Computed values

[MACE-MPA-0 (machine-learned potential)] Cu2NiCo2 in Immm: formation energy per atom = 0.09 eV per atom
[PET-OMat-S (machine-learned potential)] Co3Ni2Cu in P-3m1: formation energy per atom = 0.01 eV per atom
[PBEsol] NaCl-type AgCl, neutral Ag self-interstitial, 32-atom supercell, Ag-rich conditions: E_f = 1.43 eV
[PBEsol+D3(BJ)] InB5Al2N8 in I-4m2, neutral Al antisite on the B site (4-fold site), pure-element reservoirs, 32-atom supercell (remark: doubtful: it includes the strain energy of another functional's geometry): E_f = -1.43 eV
[PW91] SnFe3, film, in (0001) orientation,, roughly 8 Å in thickness, outermost Sn sites occupied by Ge: net magnetic moment μ = 1.69 μB/atom
[GW (G₀W₀@PBE)] LaGe2TaO8 in I-4m2: computed bandgap energy = 4.70 eV
[PBEsol] Ta3WN4 in Imm2, (100) surface, 4.4 Å film: computed bandgap energy = 0.00 eV
[PBEsol] wurtzite ZnS in P63mc, (11-20) surface, 3.8 Å film (remark: doubtful: it includes the strain energy of another functional's geometry): surface energy = 0.39 J m⁻²
[PBEsol] t-HfO2, Nb replacing Hf, 1 out of 8: net spin magnetization integrated over the cell = 1 Bohr magnetons, maximum spin magnetic moment on a single atom = 0.752 Bohr magnetons
[r²SCAN] face-centered cubic Pd, (111) facet, film 11.4 angstroms in thickness: electron work function = 5.22 eV [measured: work function 5.67 eV ((111) face, from a review of measurements)]
[PBE] Ga2InNAs2 in P3m1, neutral O interstitial, pure-element reservoirs, 24-atom supercell (remark: doubtful: it includes the strain energy of another functional's geometry): E_f = -0.06 eV
[PBEsol] Li4Rh2HgSi in R3m: DOS within ~0.4 eV of EF = 0.384 states/eV per atom
[LDA] rock-salt SnTe in Fm-3m, (110) surface, 6.8 Å film (remark: doubtful: it includes the strain energy of another functional's geometry): surface energy = 0.56 J m⁻²
[PET-OMat-S (machine-learned potential)] Ni9PtFe2 in P-3m1: formation energy per atom = -0.07 eV per atom
[PBEsol] ZrN in P6_3/mmc: formation energy per atom = -1.60 eV per atom [measured: ZrN (Fm-3m): formation enthalpy -372 kJ/mol (298 K)]
[PBE+D3] AlN in F-43m, (110) facet, film 12.4 angstroms in thickness (remark: doubtful: it includes the strain energy of another functional's geometry): surface energy = 2.62 J m⁻²
[rev-vdW-DF2] IrAgSi2 in Pmn21, (100) surface, 5.4 Å film (remark: doubtful: it includes the strain energy of another functional's geometry): surface energy = 1.56 J m⁻²
[HSE06@PBE] Y2O2Te in I4/mmm, neutral O vacancy, supercell size: 25 atoms: computed max. energy gap near EF = 0.793 eV, computed energy of the lowest unoccupied state relative to the highest occupied state = 0.629 eV
[PBE] MgSnN2 in P-6m2, (11-20) surface, 7.5 Å film: surface energy = 0.98 J m⁻²
[PBE] Hf2CN in P-3m1, (10-10) facet, film 11.0 angstroms in thickness: electron work function = 3.38 eV
[MACE-MPA-0 (machine-learned potential)] Ge5Si2 in P-1, neutral Ge antisite on the Si site (next to 4 Ge), 28-atom supercell, Ge-rich conditions: E_f = 0.00 eV
[PBEsol] vaesite (NiS2), (001) facet, film 5.5 angstroms in thickness (remark: doubtful): DOS within ~0.2 eV of EF = 0.466 states/eV per atom
[PBE] PbAg in Pm-3m, (110) facet, film 10.4 angstroms in thickness: electron work function = 4.00 eV
[PBEsol] CoFeSi4 in R-3m, (11-20) facet, film 3.8 angstroms in thickness (remark: doubtful: it includes the strain energy of another functional's geometry): surface energy = 1.81 J m⁻²
[LDA] Mo4Ta in I4/m, Ti replacing Ta, 1 out of 5: DOS within ~0.4 eV of EF = 0.524 states/eV per atom
[r²SCAN] Al3Cu2Ag in P2/m, (110) facet, film 7.1 angstroms in thickness: electron work function = 4.46 eV
[HSE06@PBE] ferroelectric LiNbO3 in R3c, (11-20) surface, 5.1 Å film: ionization potential = 7.48 eV
[LDA] In3GaN4 in Pm-3m (remark: doubtful): DOS within ~0.4 eV of EF = 0.088 states/eV per atom
[PBEsol] V2MgO6 in C2/m, (010) facet, film 3.5 angstroms in thickness: electron affinity = 5.01 eV
[r2SCAN+D3(BJ)] Sn2S2SeTe in P1, neutral Te vacancy (site 1 of 2), supercell size: 24 atoms: DOS within ~0.4 eV of EF = 0.171 states/eV per atom
[PBE] PdPtSi2 in P2_1/m, (010) facet, film 3.6 angstroms in thickness: electron work function = 4.93 eV
[MACE-MPA-0 (machine-learned potential)] Ga2InAs2Sb in P3m1, Bi replacing Sb, 1 out of 4: substitution energy = 0.47 eV